Simulation summary

As measured, KSb (P21/c) has a = 7.156, b = 6.917, c = 13.355 Å (diffraction, on the paper's own axes). According to vdW-DF3-opt2, KSb (P21/c) has a unit-cell parameter a of 7.143 angstrom, a lattice parameter b of 6.941 angstrom, a c of 13.327 angstrom and a unit-cell angle β of 115.19 °.
When CuS2Sb (Pnma) is measured, a = 6.021, b = 3.802, c = 14.501 Å (orthorhombic chalcostibite, powder XRD, on the paper's own axes). At the HSE06 level, chalcostibite CuS$_{2}$Sb shows a unit-cell parameter a of 6.067 angstrom, a lattice parameter b of 3.806 angstrom and a c of 14.584 angstrom.
When CuFeS2 (I-42d) is measured, a = 5.25 Å (chalcopyrite, 298 K). According to vdW-DF-cx, chalcopyrite CuFeS$_{2}$ has a unit-cell parameter a of 5.196 angstrom and a c of 10.227 angstrom.
Measurements on Cs3I9Sb2 (P-3m1) find a = 8.407, c = 10.399 Å (layered polymorph, 300 K, powder XRD). According to r2SCAN, layered Cs$_{3}$I$_{9}$Sb$_{2}$ has a unit-cell parameter a of 8.543 angstrom and a c of 10.516 angstrom.
In experiments on KYbSiS4 (P21), a = 6.316, b = 6.557, c = 8.571 Å (single crystal, 298 K, single-crystal X-ray diffraction, on the paper's own axes). According to BLYP, KYbSiS4 (P21) has a unit-cell parameter a of 6.650 angstrom, a lattice parameter b of 6.843 angstrom, a c of 8.806 angstrom and a unit-cell angle β of 106.02 °.
Measurements on CuLa3O2S3 (Pnma) find a = 14.032, b = 3.934, c = 12.521 Å (diffraction, on the paper's own axes). According to vdW-DF-cx, CuLa$_{3}$O$_{2}$S$_{3}$ (Pnma, No. 62) has a unit-cell parameter a of 13.925 angstrom, a lattice parameter b of 3.904 angstrom and a c of 12.385 angstrom.
According to B3LYP, Na2Ti6O13 (C2/m) has a unit-cell parameter a of 15.233 angstrom, a lattice parameter b of 3.731 angstrom, a c of 9.265 angstrom and a unit-cell angle β of 99.05 °.
At the vdW-DF2 level, Rb3Ta2AsS11 (Cc) shows a unit-cell parameter a of 15.091 angstrom, a lattice parameter b of 13.208 angstrom, a c of 9.910 angstrom and a unit-cell angle β of 99.58 °.